- NiFe (Cm), +2% biaxial strain in the (001) plane: MEAM (force field) atomic volume 11.7 Å3/atom; vs expt.: unstrained NiFe (P4/mmm): volume 11.49 Å³/atom (diffraction)
- SnZnO2 (P4mm), at 6 GPa: SevenNet-0+D3(BJ) (machine-learned potential) atomic volume 13.2 Å3/atom
- ordered Ta0.5Nb0.5P (Imm2): PBE atomic volume 15.9 Å3/atom
- GaAl3P2Sb2 (P-4m2), +2% biaxial strain in the (001) plane: PBE0 calculated Eg 2.12 eV
- InGaO3 (R-3), at 16 GPa: LDA hole conductivity effective mass (directional harmonic mean) 2.288 m0
- GeS2 (germanium(IV) sulfide), isolated sheet: SCAN IP 5.95 eV
- MgZnSi2O6 (R3), -3.6% uniaxial strain along [11-20], other dimensions held: PBEsol (remark: doubtful) hole conductivity effective mass (directional harmonic mean) 2.038 m0
- Co4Zr4Si7 (I4/mmm): PBE net magnetization 0.00 μB per atom
- In2GaTe3 (Immm): PET-MAD-S 1.6 (machine-learned potential) formation energy per atom -0.34 eV/atom
- TaNb2HfC3 (R3m), on the lattice of TaNb2VC3: r2SCAN+SOC density of states within about 0.2 eV of the Fermi energy 0.386 states/eV per atom
- GeYSbS4 (I-4m2): LDA (remark: doubtful: it includes the strain energy of another functional's geometry) formation energy per atom -0.93 eV/atom
- NaLiSe2 (P-6m2): PBEsol formation energy per atom -0.82 eV/atom
- NaMgAs (P4/nmm), at 2 GPa: PBE calculated Eg (direct) 1.083 eV
- Sr4In2PN (Amm2), -2% uniaxial strain along [100]: PBE atomic volume 30.3 Å3/atom
- BaSrTi2O6 (BST 50/50) (P4/mmm): LDA (VWN) calculated Eg (direct) 1.904 eV; vs expt.: BaSrTi2O6 (alloy, Pm-3m): smallest direct gap 3.96 eV (film, optical transmittance)
- ordered Hf0.75Zr0.25O2 (I-42m): PBE lattice constant a 5.103 Å, c 10.54 Å, D_calc 9.133 g/cm3, average nearest-neighbor distance 2.071 Å